Compound & Space group & System & Functional & Remark & Result & measured \\
\hline
galena (PbS) & Fm-3m & +1% uniaxial strain along [110] & optB88-vdW & - & volume 28.2 Å³ per atom & unstrained PbS (Fm-3m): volume = 26.15 Å³/atom (diffraction) \\
ordered BeSiP1.5As0.5 & No. 5 & - & PET-OMat-S (machine-learned potential) & - & bulk modulus 88 GPa & - \\
Cu4BaSb2 & No. 65 & - & DFT-LDA & - & density of states within about 0.2 eV of the Fermi level 0.371 states/eV per atom & - \\
ordered GaAs0.4Sb0.6 & No. 160 & - & GGA-PBEsol & - & lowest optical phonon at the zone centre (negative if imaginary) 34.33 cm⁻¹; mean lattice thermal conductivity at 300 K 16.61 W/(m K); lattice thermal conductivity across the c axis at 300 K 18.21 W/(m K); mean lattice thermal conductivity at 300 K with a single isotope of each element 16.92 W/(m K) & - \\
Pd3Au & No. 25 & - & r2SCAN meta-GGA & - & density of states within about 0.2 eV of the Fermi level 1.594 states/eV per atom; mean Fermi velocity 2.232 10⁵ m/s & - \\
BeZn4Se5 & I-4 & - & GGA-PBEsol & - & hole mass (harmonic mean over directions) 0.271 m_e; shear modulus (Hill average) 32.68 GPa; Young's modulus (Hill average) 84.45 GPa; elastic constant C11 103.7 GPa; elastic constant C12 45.16 GPa & - \\
Cu3PSSe3 & No. 8 & - & GGA-PBEsol & - & volume 19.1 Å³ per atom & - \\
TiV2SiC4 & No. 156 & +1.5% uniaxial deformation along [0001] & MACE-MPA-0 (machine-learned potential) & - & volume 11.8 Å³ per atom & - \\
ordered Mg0.2Cd0.8Te & No. 119 & - & GGA-PBEsol & - & elastic constant C13 34.83 GPa; elastic constant C33 50.28 GPa; elastic constant C44 18.67 GPa; Poisson's ratio (Hill average) 0.350; longitudinal speed of sound in a polycrystal 3.281 km/s; transverse speed of sound in a polycrystal 1.576 km/s & - \\
AlB2P2As & No. 119 & - & AM05 & doubtful & mean electron effective mass 0.38 electron masses & - \\
ZrHf2N & No. 65 & ε = +2.4% along [010], all other strain components zero & r2SCAN meta-GGA & without LO-TO splitting & highest zone-center phonon frequency 603 cm⁻¹ & - \\
Zn2Ga2O5 & R3m & - & MACE-MPA-0 (machine-learned potential) & - & volume 11.4 Å³ per atom & - \\